| compound | space group | case | functional | volume per atom [Å³ per atom] | experimental value |
|---|---|---|---|---|---|
| CuInTe2 | R-3m | - | PET-MAD-S 1.6 (machine-learned potential) | 24.8 | CuInTe2 (I-42d): volume 29.33 Å³/atom (diffraction) |
| RuTiCN | P63mc | - | DFT-r2SCAN | 10.7 | - |
| hexagonal In5Hg | P-6m2 | - | PET-OMAD-S (machine-learned potential) | 25.3 | - |
| trigonal ordered Hg0.25Zn0.75S | P3m1 | - | DFT-PBEsol | 20.7 | - |
| Cu (copper) | - | - | r2SCAN+SOC | 11.5 | volume 11.81 Å³/atom (diffraction) |
| rhombohedral AgKBrI | R3m | 0.5 GPa | DFT-PBE | 32.9 | - |
| monoclinic Al2ScInS6 | Cm | - | DFT (LDA) | 19.8 | - |
| N-phase sodium metaniobate | - | +0.75% strain applied along the [0001] axis | DFT-PBE | 12.4 | unstrained NaNbO3 (R3c): volume 11.93 Å³/atom (84 K, diffraction) |